Computed values

* CaMg2F6 (C2/m), (010) surface: DFT (r2SCAN) surface energy σ 0.7 J m⁻²
* LaBiO₂I₂ (P4mm): r2SCAN+D4 density ρ 6.79 g cm⁻³, energy above the lowest-energy combination of other phases 21 meV atom⁻¹
* KScOF2 (P4/mmm): DFT (r2SCAN) cell volume per atom 14 Å³ per atom
* In₈Te (P3̄m1), (011̄2) facet: r2SCAN+rVV10 surface energy σ 0.5 J m⁻²
* MoIn26SnP26 (F-43m), (331) surface: DFT (r2SCAN) (remark: may be polar) surface energy σ 0.7 J m⁻²
* Ag₂MgSnSe₄ (I4̄2m), H interstitial defect: the study of a defect (r2SCAN+rVV10, against HSE06's band edges) formation energy of the defect with the Fermi level at mid-gap, under growth conditions that favour it 1.28 eV
* TiFeCo₂ (P4/mmm): DFT (r2SCAN) formation energy per atom -0.3 eV per atom
* ScIn₂Te₄ (Cmmm): DFT (r2SCAN) cell volume per atom 32 Å³ per atom
* Ti₂Ge₃N (P6₃/mmc): DFT (PBEsol) formation energy per atom -0.8 eV per atom
* PrAg₁₆Ga₈Al₇Se₃₂ (P1): HSEsol formation energy per atom -0.7 eV per atom
* Dy₄Zn₃Al₃As₉ (P3̄m1): DFT (r2SCAN) cell volume per atom 23 Å³ per atom
* V₄O₉ (C2/m): r2SCAN+U+rVV10 density ρ 3.74 g cm⁻³, energy above the lowest-energy combination of other phases 46 meV atom⁻¹, density of states at the Fermi level 0.20 per eV per atom; vs experiment: V4O9 (orthorhombic, Pnma): density = 3.77 g/cm³ (X-ray density)
* Mo₅SiAs₂ (I4/mcm): DFT (r2SCAN) net magnetic moment μ 0.0 Bohr magnetons per atom
* Ba₃Ag₂O₄Br₂ (I4/mmm): r2SCAN+rVV10 density ρ 6.35 g cm⁻³, energy above the lowest-energy combination of other phases -5 meV atom⁻¹, crystal binding energy relative to isolated atoms 4.45 eV per atom, density of states at the Fermi level 0.12 per eV per atom
* TaCoNi₂ (Cmcm), (110) facet: DFT (r2SCAN) surface energy σ 2.6 J m⁻²
* Zr3H5 (C2/m): DFT (r2SCAN) cell volume per atom 10 Å³ per atom
* Sr2MgMoO6 (I4/m): DFT (r2SCAN) cell volume per atom 12 Å³ per atom; vs experiment: Sr2MgMoO6 (P-1): volume = 12.29 Å³/atom (diffraction)
* Zn₃(BO₃)₂ (trizinc diborate) (P1̄): r2SCAN+rVV10 electron density-of-states effective mass 0.45 m0, hole density-of-states effective mass 6.10 m0, closest approach in energy of the next band to the lowest conduction band in the vicinity of the CBM 1.71 eV, effective electron mass m_n* in the direction of lowest mass 0.44 m0, largest principal value of the conduction-band effective mass tensor 0.46 m0, energy separation between the CBM and the opposite-spin conduction band edge 0.00 eV
* CsAgS (P4/nmm), (001) facet: HSE06, as a correction to r2SCAN+rVV10 HSE06-calculated ionization energy (IE) 1.93 eV, EA (HSE06, most stable surface) -0.03 eV
* PdGa2Ir3O12 (Cmmm): DFT (r2SCAN) formation energy per atom -1.1 eV per atom
* SnGe₆ (R3̄), (21̄1̄3) facet: r2SCAN+rVV10 electron work function 4.5 eV
* CaGaAlSi (P-3m1): DFT (r2SCAN) bulk modulus 60 GPa
* chalcopyrite CuAlSe2 (I-42d): r2SCAN+rVV10 modulus of rigidity 31 GPa, Young's modulus of elasticity 82 GPa
* TbRhO3 (P21/m): r2SCAN+rVV10 cell volume per atom 11 Å³ per atom; vs experiment: TbRhO3 (Pnma): volume = 11.51 Å³/atom (294 K, diffraction)